Computed values

ScGeSbTe<sub>4</sub> (space group F222), I-4m2 configuration by LDA (remark: doubtful: the gap is so narrow that the bands may be crossed or inverted) => theoretical band gap 0.1 eV
ordered Si<sub>0.5</sub>Ge<sub>0.5</sub> (space group P3m1), (0001) biaxial strain, ε<sub>∥</sub> = +3%, ε<sub>⊥</sub> = 0 by GFN1-xTB (tight binding) => theoretical band gap 0.3 eV [experiment: Si0.5Ge0.5 (alloy, amorphous): optical gap = 1.43 eV (film, hydrogenated a-Si,Ge:H, about 50 at.% Ge, magnetron sputtered, Tauc plot)]
HfPtS2Se2, sheet by PBE0@PBE => theoretical band gap 1.9 eV
InGaZnO<sub>4</sub> (space group R3m) by optB88-vdW => theoretical band gap 1.4 eV [experiment: InGaZnO4 (R-3m): band gap = 3.27 eV (powder, optical gap)]
CdZnTeSe (space group R3m), +3.6% shear strain between [1-100] and [0001] by HSE06@PBE => theoretical band gap 1.5 eV
AuCu<sub>2</sub>Cl<sub>3</sub> (space group P3m1) by HSE03 => theoretical band gap 1.2 eV
hcp Co (space group P6<sub>3</sub>/mmc) by TPSS => theoretical band gap 0.0 eV [experiment: band gap = 0 eV (a metal, no gap)]
AlB<sub>5</sub>N<sub>6</sub> (space group Amm2) by LDA => theoretical band gap 2.5 eV
In<sub>3</sub>GaP<sub>2</sub>As<sub>2</sub> (space group Pmm2) by HSE => theoretical band gap 0.7 eV
Zn4SSe3 (space group Pm) by PBE0@PBE => theoretical band gap 3.3 eV
Al<sub>3</sub>Ga<sub>3</sub>N<sub>4</sub>As<sub>2</sub> (space group P3m1), (0001) biaxial strain, ε = +0.8% by GGA-PBEsol => theoretical band gap 0.0 eV
ordered WGe<sub>0.2</sub>Si<sub>1.8</sub> (space group Fmm2) by rev-vdW-DF2 => theoretical band gap 0.0 eV